DFT-PBE predicts that D023 Al3Hf (space group I4/mmm) has an electronic DOS in a window of about ±0.2 eV centered on the Fermi energy of 0.292 states/eV per atom.
DFT-PBE predicts that AgCuS (space group Cmcm) (-3.6% biaxial strain in the (010) plane, other dimensions held) (remark: without LO-TO splitting) has a highest-frequency Γ mode without LO–TO splitting of 309 cm-1.
DFT-PBE predicts that CoNiPtW (space group Pmmm) (ε_biax = +1.6% in the (001) plane) has an electronic DOS in a window of about ±0.2 eV centered on the Fermi energy of 1.358 states/eV per atom and a ⟨v_F⟩ of 2.194 10⁵ m/s.
When O2Sn (P42/mnm) is measured, the volume is 11.92 Å³/atom (diffraction). SevenNet-l3i5 (machine-learned potential) gives columbite-type O2Sn a volume of 12.4 A^3/atom.
HSE06@PBE predicts that ordered Ge0.75Si0.25O2 (space group R-3) (ε_biax = +1.2% in the (0001) plane) has a calculated minimum direct band gap of 3.122 eV.
DFT (r2SCAN) gives BrMn2P (space group Cm) a net magnetic moment μ of 0.00 μB/atom.
SevenNet-l3i5+D3(BJ) (machine-learned potential) predicts that AsBrCd2 (space group R3m) (remark: without LO-TO splitting) has a highest-frequency Γ mode without LO–TO splitting of 207 cm-1.
DFT (LDA) gives Al3AsP2 (space group I-4m2) (same cell size and shape as Ga3P2As) an elastic modulus C33 of 132.2 GPa, an elastic modulus C44 of 58.89 GPa, a Poisson's ratio from the Hill-averaged bulk and shear moduli of 0.293, a speed of sound (longitudinal, polycrystalline) of 7.200 km/s, a transverse elastic wave velocity in the polycrystal of 3.893 km/s and a θ_D from elastic constants of 473.4 K.